According to DFT-LDA, GeSi5C2 [R3m] has a calculated band gap of 0.00 eV. According to GW (G0W0 from PBE), orthorhombic ordered Ge₀.₅Si₀.₅O₂ [Cmmm, No. 65] (P = 6 GPa) has a calculated band gap of 5.45 eV. At the PET-OMat-S (machine-learned potential) level, orthorhombic ordered Mg₀.₂₅Cd₀.₂₅Zn₀.₅S [Amm2, No. 38] shows a Hill-averaged shear modulus GH of 24.86 GPa, a polycrystalline Young's modulus (Hill) of 65.61 GPa, a Voigt-Reuss-Hill Poisson ratio ν_VRH of 0.320, a speed of sound (longitudinal, polycrystalline) of 5.052 km/s, a polycrystalline transverse sound velocity of 2.600 km/s and a θD^el of 307.8 K. At the GGA-PBE level, C15 Pd₂Ca [Fd3̄m, No. 227] shows a DOS near EF (about ±0.2 eV) of 0.564 states/eV per atom. At the GGA-PBEsol level, a sheet of GeBi2S2Te2 (remark: doubtful) shows an ionization potential (IP) of 5.27 eV. According to PET-OMAD-S (machine-learned potential), elemental silicon-XII (+0.5% [0001] uniaxial strain) has an elastic strain energy of 0.229 meV atom⁻¹ and a uniaxial stress σ (positive in tension) of 0.822 GPa. At the DFT-LDA level, AuSn4 [Ccce] (+2.4% uniaxial strain along [001]) shows a longest Au–X distance (X = first-shell neighbor) of 2.867 Å and a mean ε_trans of -0.759 %. At the GGA-PBEsol level, tetragonal Pb₂HfBa₃O₉ [P4/mmm, No. 123] shows a DOS near EF (about ±0.4 eV) of 0.320 states/eV per atom. According to PBE+rVV10L, NbAg [Pm-3m] has a volume of 17.9 Å^3/atom. At the MACE-MPA-0 (machine-learned potential) level, orthorhombic Ti₂HfSrBa₂O₉ [Cmmm, No. 65] (-1% (001) biaxial strain) shows an elastic strain energy of 2.818 meV atom⁻¹ and a mean in-plane normal stress in the tension-positive convention of -3.434 GPa. According to DFT-LDA, a sheet of NiSnO2Cl2 (-0.75% uniaxial strain along a shortest lattice vector) (remark: doubtful) has an in-plane transverse strain of 0.111 %. At the optB88-vdW level, tetragonal Sn₂LaNaO₆ [P4/mmm, No. 123] (remark: doubtful) shows a directionally averaged hole effective mass (harmonic mean) of 2.086 m_e. At the GFN1-xTB (tight binding) level, CuAu-ordered In₀.₅Ga₀.₅P [P4̄m2, No. 115] shows a volume of 24.1 Å^3/atom. At the PET-OMat-S (machine-learned potential) level, cubic Mg₂Si (dimagnesium silicide) [Fm3̄m, No. 225] shows a minimum optical phonon frequency ω_min at the Γ point (imaginary modes negative) of 256.9 cm-1. At the GGA-PBEsol level, CrZnSe2 [P3m1] shows a volume of 22.8 Å^3/atom. According to GGA-PBEsol, BaMgPCl [P4/nmm] has a mass density of 3.502 g/cm3, an average nearest-neighbor distance ⟨dNN⟩ of 2.659 Å, a length of lattice vector a of 4.986 Å, a unit-cell parameter c of 8.701 Å and a P-site bond length averaged over the 4 nearest neighbours of 2.634 Å. According to rSCAN, Zr2InC MAX phase [P63/mmc] (-1% biaxial strain in the (0001) plane) (remark: doubtful: the average over energy may be far from the value at the Fermi level itself, and can even change the other way) has a DOS near EF (about ±0.2 eV) of 0.265 states/eV per atom. At the revPBE level, tetragonal Zr₂LaNaO₆ [I4̄2m, No. 121] (+3% (001) biaxial strain) shows a calculated band gap of 3.56 eV. At the MACE-MPA-0 (machine-learned potential) level, CuZn6O7 [R3m] (remark: without LO-TO splitting) shows a top zone-centre optical mode of 520 cm-1. At the PW91 level, simple cubic elemental bismuth [Pm3̄m, No. 221] shows a DOS near EF (about ±0.2 eV) of 0.565 states/eV per atom and an average electron speed at the Fermi level of 16.41 10⁵ m/s. According to r²SCAN, trigonal MoZrN₂ [P3̄m1, No. 164] has a DOS near EF (about ±0.2 eV) of 0.308 states/eV per atom and an average electron speed at the Fermi level of 3.641 10⁵ m/s. According to GGA-PBEsol, hcp zirconium has a DOS near EF (about ±0.2 eV) of 1.015 states/eV per atom. At the GGA-PBEsol level, ReMnAl2Pb2 [P-4m2] (on the lattice of ReMnAl2Sn2) shows a DOS near EF (about ±0.2 eV) of 0.362 states/eV per atom, a spin polarization around the Fermi energy of -35.23 % and a largest atomic spin magnetic moment of 2.658 μ_B. According to r²SCAN, cubic KTaO₃ (potassium metatantalate) [Pm3̄m, No. 221] (+0.8% (111) biaxial strain) (remark: without LO-TO splitting) has a top zone-centre optical mode of 526 cm-1. Experiment gives unstrained KTaO3 (Pm-3m) a highest zone-centre phonon of 543 cm⁻¹ (powder, 300 K, infrared reflectivity).